Simulation summary

formula & space group & system & lab value & method & remark & ω$_{max}$(Γ) [cm-1] \\
\hline
ordered Zr$_{0.5}$Ti$_{0.5}$Te$_2$ & C2/m, #12 & at 1 GPa & - & r²SCAN+D3(BJ) & without LO-TO splitting & 254 \\
Li$_5$Br$_4$F & R-3m, #166 & - & - & PET-MAD-S 1.6 (machine-learned potential) & without LO-TO splitting & 407 \\
Cd2SiS4 & I-42m & +2% uniaxial strain along [100] & - & r²SCAN & without LO-TO splitting & 530 \\
TaNbAgNi & P4mm & - & - & PET-OMat-S (machine-learned potential) & without LO-TO splitting & 206 \\
RbSrCO3F & P-6m2 & +2% biaxial strain in the (10-10) plane & - & r²SCAN+D3(BJ)-ATM & without LO-TO splitting & 1451 \\
3R-silver indium oxide & - & - & highest zone-centre phonon = 614 cm⁻¹ (3-layer polytype, powder, Raman) & HSE06 & without LO-TO splitting & 616 \\
lead zirconium oxide & P2$_1$/m, #11 & at 4 GPa & - & GGA-PBEsol & without LO-TO splitting & 654 \\
Cd2SnPbGe2P2As2 & P1 & +0.8% biaxial strain in the (100) plane & - & MACE-MPA-0 (machine-learned potential) & without LO-TO splitting & 283 \\
Ni$_2$CuSn & I4/mmm, #139 & - & - & PET-OMat-S (machine-learned potential) & without LO-TO splitting & 236 \\
TiAuZnSn & Pmmm, #47 & - & - & vdW-DF & without LO-TO splitting & 231 \\
ordered Sn$_{0.4}$Ge$_{0.6}$S$_{0.4}$Se$_{0.6}$ & R3m, #160 & at 0.5 GPa & - & r²SCAN & without LO-TO splitting & 257 \\
NaMnCl3 & R-3 & - & - & r²SCAN & without LO-TO splitting & 242 \\
cooperite (platinum monosulfide) & - & strained +2.25% in shear between [110] and [001] & - & BEEF-vdW & without LO-TO splitting & 438 \\
AgTlS & P-6m2, #187 & - & - & N12 & without LO-TO splitting & 206 \\
Cd$_2$PbZnSTe$_3$ & Amm2, #38 & in the unit cell of Cd$_2$HgZnSTe$_3$ & - & GGA-PBEsol & without LO-TO splitting & 255 \\
Sr$_3$SiO & Imma, #74 & - & - & r²SCAN & without LO-TO splitting & 355 \\